Simulation summary

crystal	space group	case	functional	VBM depth below vacuum [eV]	experimental value
cubic SrTiO3	Pm-3m	(100) surface, ending in SrO over TiO2, from the bulk band edges	HSE	4.34	SrTiO3 (cubic perovskite, Pm-3m): ionisation energy 7.5 eV ((001) face, photoelectron spectroscopy)
GaAl3As4	P-43m	(210) surface, ending in Ga (out of GaAl) over half a plane of As, half a plane of Al and 2 As, from the bulk band edges	r²SCAN	5.16	-
Cd₄OS₃(100)	No. 31	Cd termination above 2 S, from the bulk band edges	HSE	6.93	-
Y₆ZrO₁₂(101̄1)	No. 148	O termination above O and Y, from the bulk band edges	r²SCAN	6.05	-
Sr₃Cu₂Fe₂O₅S₂(101)	No. 139	S termination above Cu, from the bulk band edges	HSE	4.09	-
pseudowollastonite-type SrGeO₃(101̄)	No. 15	O termination above Sr, from the bulk band edges	HSE	8.10	-
AgBSe2	I-42d	(101) surface, ending in Se over B, from the bulk band edges	HSE	5.95	-
Sr₄NiO₆(011̄2)	No. 167	half a plane of Sr termination above O, from the bulk band edges	r2SCAN+U	2.48	-